GGA-PBEsol run on rhombohedral Na₂AgTlF₆ [R3, #146], -2% equibiaxial strain in (11-20) finished: volume = 15 Å³ per atom
GGA-PBEsol run on rhombohedral Pd₆Cd [R-3, #148] finished: volume = 15 Å³ per atom
EAM (force field) run on monoclinic TaWCoAl₆ [P2, #3] finished: volume = 17 Å³ per atom
GGA-PBEsol run on orthorhombic FeCo₃Ge [Cmcm, #63], under an applied pressure of 6 GPa finished: volume = 11 Å³ per atom
r²SCAN run on trigonal Rh₄NiCu₅ [P3m1, #156], -0.5% equibiaxial strain in (0001) finished: volume = 12 Å³ per atom
HSE run on tetragonal SrCuGe₃ [I4mm, #107] finished: volume = 20 Å³ per atom
r²SCAN run on orthorhombic Zr₂Fe₈SiGe₃ [Amm2, #38], ferromagnetic (100) sheets with alternating magnetization finished: volume = 14 Å³ per atom
PET-OMat-S+D3(BJ) (machine-learned potential) run on monoclinic Na₃TaF₈ (sodium octafluorotantalate) [C2/c, #15], under an applied pressure of 4 GPa finished: volume = 12 Å³ per atom [experimental value: Na3TaF8 (C2/c) at ambient pressure: volume = 12.28 Å³/atom (153 K, diffraction)]
PET-OMat-S (machine-learned potential) run on hexagonal CsEuTe₂ [P6₃/mmc, #194], uniaxial strain ∥ [0001]: -1.2% finished: volume = 43 Å³ per atom
GGA-PBEsol run on Rh2Ni12CuAg [Cmmm] finished: volume = 11 Å³ per atom
r²SCAN+rVV10 run on rhombohedral Zr₂Al₃Ni [R-3m, #166] finished: volume = 16 Å³ per atom
PET-OMat-S (machine-learned potential) run on MnFe11Ir4 [Pm-3m], -1.6% biaxial strain in the (001) plane finished: volume = 13 Å³ per atom